## InGaAlSb₃ (No. 156)
PET-MAD-S 1.6 (machine-learned potential) results
remark: without LO-TO splitting
highest phonon wavenumber at q = 0 (without LO–TO splitting): 319 cm^-1

## rock salt BaO, under an applied pressure of 4 GPa
DFT-LDA results
remark: without LO-TO splitting
highest phonon wavenumber at q = 0 (without LO–TO splitting): 145 cm^-1
measured: BaO (Fm-3m) at ambient pressure: highest zone-centre phonon = 146 cm⁻¹ (infrared TO mode)

## ordered Au₃Sn₀.₅Ge₀.₅ (No. 25)
PET-OMAD-S (machine-learned potential) results
remark: without LO-TO splitting
highest phonon wavenumber at q = 0 (without LO–TO splitting): 141 cm^-1

## cassiterite (SnO₂), -3% [001] uniaxial strain
GGA-PBE results
remark: without LO-TO splitting
highest phonon wavenumber at q = 0 (without LO–TO splitting): 717 cm^-1
measured: unstrained SnO2 (rutile, P42/mnm): highest zone-centre phonon = 779.5 cm⁻¹ (powder, 80 K, Raman spectroscopy)